ReB4 (P63/mmc) by rVV10 → cell length a 2.946 Å, lattice constant c 10.875 Å [experiment: a = 2.93, c = 10.815 Å (hexagonal, puckered boron layers linked by B2 dumbbells, 300 K, synchrotron powder XRD)]